Simulation summary

| formula | space group | system | theory | remark | result | expt. |
|---|---|---|---|---|---|---|
| V5ReFe4 | P4/mmm, No. 123 | - | rVV10 | - | ΔEf -0.17 eV/atom | - |
| Ti2CrMo | P4/mmm, No. 123 | - | HSE06 | - | N(E) within ~0.2 eV of EF 0.590 states/eV per atom; degree of spin polarisation around EF -17.73 %; maximum site-projected spin moment 3.283 μB | - |
| Cu4CoSn2S7 | C2, No. 5 | - | mBEEF | not the ground state | magnetic moment per atom 0.21 μB per atom | - |
| SnGe2SeTe2 | Cm, No. 8 | - | PBEsol | - | ΔEf -0.20 eV/atom | - |
| Cs2TaSBr5 | I4mm, No. 107 | - | HSE06 | - | ΔEf -1.53 eV/atom | - |
| S | Cmcm, No. 63 | - | r2SCAN | - | harmonic average of the effective mass of holes over crystal directions 1.447 m_e | - |
| RuAgF6 | P-31c, No. 163 | pressurized to 5 GPa | B1WC | - | theoretical energy band gap 1.95 eV | - |
| UAu2 | Cmmm | +1% biaxial strain in the (001) plane | HSE06 | - | mean atomic volume 21.2 Å^3/atom | unstrained UAu2 (P-3m1): volume 20.30 Å³/atom (diffraction) |
| Li7NbO6 | R3, No. 146 | ε_biax = +2% in the (11-20) plane | LDA | - | theoretical lowest direct band-gap energy E_dir 3.923 eV | - |
| K2HgSiTe4 | P4_2/mcm, No. 132 | P-42m ordering, 0% unlike pairs | LDA | doubtful: it includes the strain energy of another functional's geometry | ΔE relative to the I-42m configuration 45.51 meV per atom | - |
| K2LiTiCl6 | P-3m1, No. 164 | - | PBEsol | - | magnetic moment per atom 0.10 μB per atom | - |
| Ca2AsH | P4/nmm, No. 129 | - | HSE06 | - | mean atomic volume 20.1 Å^3/atom | - |
| HgGeZn2Te4 | C2/m, No. 12 | at the lattice parameters of HgSnZn2Te4 | LDA | - | theoretical energy band gap 0.00 eV | - |
| Ag12Bi3Sn | P4/mmm | - | PBEsol | - | ΔEf 0.05 eV/atom | - |
| ordered GeSe0.25Te0.75 | Cm, No. 8 | ε_biax = -2.4% in the (001) plane | PET-OMAD-S (machine-learned potential) | - | mean atomic volume 24.6 Å^3/atom | - |
| BaBiSe2F | P4/nmm, No. 129 | - | AM05 | - | conduction-band effective mass 0.15 m_e | - |
| MgNbNi2 | Fm-3m | - | PBEsol | - | bulk modulus B0 161 GPa | - |
| Ga4AlBP4Sb2 | Cm, No. 8 | - | HSE06 | doubtful: it includes the strain energy of another functional's geometry | ΔEf -0.31 eV/atom | - |
| SrRh2SiGe | I4mm | - | HISS | - | N(E) within ~0.2 eV of EF 0.197 states/eV per atom; energy per atom referenced to the Cm structure -2.13 meV per atom | - |
| AlB4NP4 | R3m, No. 160 | pressurized to 5 GPa | PET-OMat-S (machine-learned potential) | - | mean atomic volume 11.4 Å^3/atom | - |
| NbSn2S2Se4 | C2/m | - | rev-vdW-DF2 | - | N(E) within ~0.2 eV of EF 0.295 states/eV per atom | - |
| Ta5VPt2 | P-4m2, No. 115 | ferromagnetic (110) sheets with alternating magnetization | PBEsol | - | magnetic moment per atom 0.00 μB per atom | - |
| HfFe2B2 | I4/mmm, No. 139 | - | PBEsol | - | mean atomic volume 10.1 Å^3/atom | - |
| Al2Te3 | Imm2, No. 44 | - | PBEsol+D3 | - | mean atomic volume 30.3 Å^3/atom | - |